crystal, symmetry, system, measured, theory, remark, result
InSbO4, P3121, -, InSbO4 (monoclinic): density 6.89 g/cm³, GGA-PBEsol, -, density 5.015 g cm⁻³; average nearest-neighbor distance ⟨dNN⟩ 1.923 Å; a-axis length 5.228 Å; lattice parameter c 12.61 Å; average distance from the Sb site to its 4 nearest neighbors 1.898 Å
HfNb₃O₈ (hafnium niobium oxide), No. 71, under biaxial strain of +2.4% in the (010) plane, -, r2SCAN meta-GGA, -, distance from oxygen to the furthest atom in its first coordination sphere 2.205 Å; ε⊥ (normal to the (010) plane) -1.212 %
Ta₂WC₃ (tantalum tungsten carbide), No. 12, external pressure of 15 GPa, -, r2SCAN meta-GGA, -, D(E) averaged from about 0.4 eV below to about 0.4 eV above EF 0.335 states/eV per atom
WS2, P-3m1, at 3 GPa, -, GGA-PBEsol, -, D(E) averaged from about 0.2 eV below to about 0.2 eV above EF 0.374 states/eV per atom; ⟨vF⟩ 4.575 10⁵ m/s
Pb2SiGe3, P3m1, -, -, GGA-PBEsol, -, heat of formation 0.26 eV/atom
MgZn4O5, R3m, at 5 GPa, -, GGA-PBEsol, -, a-axis length 3.193 Å; lattice parameter c 38.95 Å; density 5.300 g cm⁻³; average nearest-neighbor distance ⟨dNN⟩ 1.950 Å; minimum first-shell distance around Mg 1.940 Å; distance from magnesium to the furthest atom in its first coordination sphere 1.951 Å
InBSbAs, No. 156, -, -, PET-OMat-S (machine-learned potential), -, average volume per atom 21.9 Å³/atom
ZnAl₂S₄ (zinc aluminum sulfide), -, 2D sheet, -, DFT-LDA, -, calculated E_gap 0.00 eV
Co3InSnS2, R-3m, +2.25% shear strain between [11-20] and [0001], -, PET-OMat-S (machine-learned potential), -, strain-induced change in total energy 1.458 meV/atom; shear stress σs 1.317 GPa
YAl₅N₆ (yttrium aluminum nitride), No. 164, -, -, r2SCAN meta-GGA, -, a-axis length 2.964 Å; lattice parameter c 14.57 Å; density 4.613 g cm⁻³; average nearest-neighbor distance ⟨dNN⟩ 2.077 Å; minimum first-shell distance around N 2.042 Å; distance from nitrogen to the furthest atom in its first coordination sphere 2.296 Å
Sr₂BiNbO₆ (strontium bismuth niobium oxide), No. 123, -, -, SCAN, doubtful: it includes the strain energy of another functional's geometry, heat of formation -2.44 eV/atom
SnS2, I-42d, -, "SnS2 (hexagonal, P-3m1): density 4.5 g/cm³", GGA-PBEsol, -, a-axis length 5.744 Å; lattice parameter c 10.02 Å; density 3.675 g cm⁻³; average nearest-neighbor distance ⟨dNN⟩ 2.411 Å
Y₂GaAlN₄ (yttrium gallium aluminum nitride), No. 8, -, -, GGA-PBE, doubtful: it includes the strain energy of another functional's geometry, heat of formation -1.23 eV/atom
Li₂VCo₃O₈ (lithium vanadium cobalt oxide), No. 160, -, -, PET-OMat-S (machine-learned potential), -, Hill shear modulus 67.89 GPa; isotropic Young's modulus in the Voigt–Reuss–Hill (VRH) scheme 172.6 GPa; elastic tensor component C11 241.6 GPa; elastic tensor component C12 81.13 GPa; elastic tensor component C13 72.36 GPa; elastic tensor component C33 200.8 GPa
Ba2AlTaO6, P4/mmm, -, -, DFT-LDA, doubtful, mean clamped-ion dielectric constant 4.989
ordered Cd₀.₂₅Zn₀.₇₅O, No. 6, in the MgZn₃O₄ lattice, "Cd0.25Zn0.75O (alloy, P63mc): band gap 2.46 eV (film, near-band-edge luminescence)", GGA-PBE, -, "calculated direct gap Eg,dir 0.395 eV"
hexagonal-diamond Ge, No. 194, -, Ge (Fd-3m): volume 22.63 Å³/atom (diffraction), PET-MAD-S 1.6 (machine-learned potential), -, average volume per atom 23.0 Å³/atom
VWSe₂Te₂, No. 156, -, -, GGA-PBEsol, doubtful: it includes the strain energy of another functional's geometry, heat of formation -0.39 eV/atom
Ge₂SnN₄, No. 9, -, -, GGA-PBEsol, -, average distance from the Sn site to its 4 nearest neighbors 2.015 Å
wurtzite CdTe, P63mc, started as Cmc21, "CdTe (cubic ZnS type, F-43m): bulk modulus 42 GPa (mean cation polyhedral modulus, equals crystal's by symmetry)", bond-order (force field), -, bulk modulus 37 GPa
Na₃BiSe₃ (sodium bismuth selenide), No. 198, -, -, DFT-LDA, doubtful: it includes the strain energy of another functional's geometry, heat of formation -0.81 eV/atom
cubic PbTiO3, Pm-3m, started as Pmmm, -, TPSS, -, "calculated direct gap Eg,dir 1.646 eV"
In₂GeSiO₇, No. 8, under biaxial strain of -1.5% in the (100) plane, -, MACE-MPA-0 (machine-learned potential), -, average volume per atom 12.7 Å³/atom
3C-SiC, No. 216, under biaxial strain of +0.5% in the (111) plane, -, GGA-PBEsol, -, "strain-induced change in total energy 0.920 meV/atom; average in-plane normal stress (+ tensile, − compressive) 2.898 GPa"
GaAl₄P₄Sb, No. 8, under biaxial strain of -4.5% in the (001) plane, -, GFN1-xTB (tight binding), -, average volume per atom 21.2 Å³/atom
GeSi₅C₅Sn, No. 146, under biaxial strain of +2% in the (0001) plane, -, MS2, -, average volume per atom 13.0 Å³/atom
Ag3Cu2NiSn2, Pmm2, -0.5% biaxial strain in the (010) plane, -, DFT-LDA, -, "D(E) averaged from about 0.2 eV below to about 0.2 eV above EF 0.337 states/eV per atom; average in-plane normal stress (+ tensile, − compressive) -0.860 GPa"
Au-In-Bi compound Au₄InBi, No. 146, +1.5% [0001] uniaxial strain, -, GGA-PBEsol, -, average transverse strain -0.616 %
HfSnS₄ (hafnium tin sulfide), No. 65, under biaxial strain of -2.4% in the (001) plane, -, r2SCAN meta-GGA, -, a-axis length 8.293 Å; b 8.415 Å; lattice parameter c 3.817 Å; density 5.305 g cm⁻³; average nearest-neighbor distance ⟨dNN⟩ 2.508 Å; minimum first-shell distance around S 2.505 Å
Ca3In2Bi4, Pnnm, -, -, GGA-PBEsol, -, heat of formation -0.54 eV/atom
NbZr₂Al₃N₆ (niobium zirconium aluminum nitride), No. 156, -, -, MACE-MPA-0 (machine-learned potential), -, elastic tensor component C44 122.1 GPa
ordered Nb₀.₅Ta₀.₅O₂, No. 31, -, -, PET-MAD-S 1.6 (machine-learned potential), -, bulk modulus 224 GPa